First-principles data

We ran r2SCAN+rVV10 on Bi3SbTe6 [R3m] and found that its energy of formation is -0.2 eV per atom. When pyrochlore Pt2In2O7 is calculated with r2SCAN, the energy of formation is -1.3 eV per atom. We ran HSE06 on Cd2OS [I-42d] and found that its energy of formation is -0.9 eV per atom. We ran r2SCAN on Al4SiC4 [P63mc] and found that its energy of formation is -0.2 eV per atom. When the neodymium zinc nitride Nd3ZnN [Pnma] is calculated with r2SCAN, the energy of formation is -0.8 eV per atom. We ran r2SCANh on cubic perovskite potassium tantalum oxide and found that its energy of formation is -2.9 eV per atom. As measured, KTaO3 (Pm-3m) has a formation enthalpy of -1408 kJ/mol, or -2.919 eV/atom (perovskite, powder, calorimetry). When Sn4P3 [R-3m] is calculated with r2SCAN+rVV10, the energy of formation is 0.0 eV per atom. We ran HSE06 on Si53As [F-43m] and found that its energy of formation is 0.0 eV per atom. When RbBi4Se7 [C2/m] is calculated with r2SCAN, the energy of formation is -0.6 eV per atom. We ran r2SCAN+rVV10 on ordered Ge0.5Si0.5O2 [P3121] and found that its energy of formation is -2.4 eV per atom. When silver aluminium telluride [I-42d] is calculated with HSEsol, the energy of formation is -0.5 eV per atom. We ran HSE06 on GaGeO3 [P21/c] and found that its energy of formation is -1.6 eV per atom. When erbium oxyselenide [P-3m1] is calculated with r2SCAN, the energy of formation is -3.5 eV per atom. We ran r2SCAN+rVV10 on Pr3NbO4Br6 [P63/m] and found that its energy of formation is -2.7 eV per atom. When the lanthanum zinc selenide La4ZnSe3 [I4/mmm] is calculated with r2SCAN+rVV10, the energy of formation is -1.8 eV per atom. We ran r2SCAN+rVV10 on the cesium thulium mercury sulfide CsTmHgS3 [Cmcm] and found that its energy of formation is -1.5 eV per atom. We ran r2SCAN+rVV10 on the zinc gallium sulfide Zn2Ga2S5 [R3m] and found that its energy of formation is -0.8 eV per atom. We ran r2SCAN on KGdZnTe3 [Cmcm] and found that its energy of formation is -1.3 eV per atom. When praseodymium pyrosilicate [P21/c] is calculated with HSE06, the energy of formation is -3.3 eV per atom. When Tm2Te5O13 [P-1] is calculated with r2SCAN+rVV10, the energy of formation is -1.9 eV per atom. We ran r2SCAN+rVV10 on the bismuth iridium oxide BiIr2O6 [P-31m] and found that its energy of formation is -1.0 eV per atom. When the Nb-Ru-Al compound NbRu6Al5 [Immm] is calculated with r2SCAN, the energy of formation is -0.7 eV per atom. When ordered CaTe0.25S0.75 [I4/mmm] is calculated with r2SCAN, the energy of formation is -2.2 eV per atom. We ran r2SCAN+rVV10 on Ge2Te3 [R-3m] and found that its energy of formation is 0.0 eV per atom. We ran r2SCAN on the titanium oxide Ti6O [P-31m] and found that its energy of formation is -0.9 eV per atom. When TbAsS [Pnma] is calculated with r2SCAN, the energy of formation is -1.8 eV per atom. When Ca3MgTe4 [R-3m] is calculated with r2SCAN, the energy of formation is -1.7 eV per atom. When the Ni-Ga-Al compound Ni5GaAl2 [I4/mmm] is calculated with r2SCAN, the energy of formation is -0.4 eV per atom. We ran r2SCAN on Rb2SiS3 [C2/m] and found that its energy of formation is -1.3 eV per atom. We ran r2SCAN on monoclinic nickel diphosphide and found that its energy of formation is -0.4 eV per atom. In the lab, it shows a formation enthalpy of -129 kJ/mol, or -0.4457 eV/atom (powder, thermochemical tables). When ordered AgInTe0.5Se1.5 [C2] is calculated with r2SCAN, the energy of formation is -0.5 eV per atom. We ran HSE06 on the aluminum molybdenum oxide Al2MoO6 [P42/mnm] and found that its energy of formation is -2.5 eV per atom.